Computed values

1. spinel Co3O4: DFT-r2SCAN average volume per atom 9.3 Å^3/atom; vs measured: volume = 9.43 Å³/atom (296 K, diffraction)
2. antifluorite Be2B (#225): SCAN average volume per atom 7.9 Å^3/atom; vs measured: volume = 8.49 Å³/atom (diffraction)
3. orthorhombic Cu2CdGeS4: AM05 average volume per atom 19.5 Å^3/atom; vs measured: volume = 19.85 Å³/atom (diffraction)
4. ZrI3 (#59): optB86b-vdW heat of formation -0.96 eV/atom; vs measured: ZrI3 (phase not stated): formation enthalpy = -397.48 kJ/mol (298 K)
5. alunite (KAl3(SO4)2(OH)6): revTPSS cell parameter a 7.036 Å, unit cell dimension c 17.485 Å; vs measured: a = 6.981, c = 17.331 Å (alunite)
6. cubic RbBH4 (#216): optB86b-vdW K0 15 GPa; vs measured: RbBH4 (Fm-3m): bulk modulus = 14.5 GPa
7. MoSi2-type OsAl2: B3LYP cell parameter a 3.188 Å, unit cell dimension c 8.312 Å; vs measured: a = 3.162, c = 8.302 Å (MoSi2 type)
8. K3B6O10Br (R3m): r2SCANh heat of formation -2.56 eV/atom